Formula; Space group; Case; Functional; Remark; Workfunction [eV]; observed
PdNiGe2; Pmn2_1; (100) surface, film thickness 5.4 Å; PW91; -; 4.3; -
Mn3Sn; -; (0001) slab, slab thickness of about 8 Å; PBE+D2; -; 4.4; -
CuZn; R-3m; (11-20) surface, film thickness 3.9 Å; GGA-PBEsol; -; 4.1; -
LiCuPb; P63/mmc; (11-20) surface, 7.0 Å film; GGA-PBE; -; 4.1; -
ZnSiP2; P3m1; (11-20) surface, 5.6 Å film; PBE+D3(BJ); -; 5.5; -
ordered HfTe1.5S1.5; -; Se_S center (next to 2 Hf and 2 Te) in a sheet, Se doping level: 8.33%; GGA-PBE; doubtful; 4.7; -
Hf2Zr2N3; R3m; (11-20) surface, film thickness 6.4 Å; r²SCAN; -; 3.4; -
SeS; P4/mmm; (001) surface, film thickness 16.5 Å; DFT-LDA; -; 5.7; -
Sr2CuO3; Immm; (010) surface, 5.9 Å film; GGA-PBE; -; 3.4; -
PtNiSi2; Pmc2_1; (010) surface, film thickness 11.5 Å; DFT-LDA; -; 5.0; -
B31 NiSi; -; (100) surface, film thickness 13.0 Å; revPBE; -; 4.8; NiSi (Pnma): work function = 4.84 eV (approximate value)
Ni3Sn2Sb2; C2/m; (001) surface, film thickness 10.2 Å; GGA-PBEsol; -; 4.5; -
HfMoN2; P-6m2; (11-20) surface, film thickness 8.9 Å; GGA-PBEsol; -; 4.0; -
LiAg2Ge; Fm-3m; (110) surface, 6.8 Å film; GGA-PBE; -; 4.2; -
ordered Hf0.5Ti0.5N; P4/mmm; (110) surface, film thickness 8.8 Å; GGA-PBEsol; -; 2.3; -
LaRu2P2; I4/mmm; (101) surface, film thickness 11.3 Å; r²SCAN; -; 4.7; -
TaW2N3; P-6m2; (11-20) surface, 7.3 Å film; GGA-PBE; -; 4.5; -
WP2; C2/m; (110) surface, film thickness 11.6 Å; GGA-PBE; -; 4.9; -
Ta3CN2; Amm2; (010) surface, 9.2 Å film; RPBE; -; 4.1; -
ordered Sc0.4In0.2Al0.4N; C2/m; (100) surface, film thickness 4.4 Å; GGA-PBEsol; -; 3.0; -
ordered MgSn0.5Si0.5N2; I-4; (100) surface, film thickness 11.8 Å; DFT-LDA; -; 5.7; -
Sn3H; -; sheet; RPBE; -; 4.6; -
ordered W0.25Mo0.75; R-3m; (0001) surface, film thickness 4.6 Å; r²SCAN; -; 3.9; -
TiAlAs; Fdd2; (010) surface, 8.9 Å film; revPBE; -; 3.7; -
zinc-blende GaBi; F-43m; (110) surface, film thickness 6.7 Å; DFT-LDA; -; 4.3; -
CuZr2; I4/mmm; (001) surface, 16.6 Å film; GGA-PBEsol; -; 4.0; -
As; -; Se substituting for As in a sheet, under +2% of biaxial strain in its plane, 1 in 32; DFT-LDA; -; 4.1; -
CoPdSi2; P2_1; (001) surface, film thickness 13.8 Å; GGA-PBEsol; -; 4.9; -
4H-Au; P63/mmc; (0001) surface, 12.0 Å film; GGA-PBEsol; -; 5.4; Au (Fm-3m): work function = 5.22 eV
TiSnS4; -; ultrathin sheet; GGA-PBE; -; 6.6; -
WGeSi; I4mm; (110) surface, film thickness 4.6 Å; rev-vdW-DF2; -; 4.8; -
bcc Nb; -; (110) surface, film thickness 4.7 Å; GGA-PBE; -; 4.4; work function = 4.96 eV (single crystal, (110) face, Kelvin probe force spectroscopy)